DFT results

zinc-blende GaAs (F-43m) | PBE+D3(BJ) | volume 23 Å³ per atom [lab value: volume = 22.59 Å³/atom (diffraction)]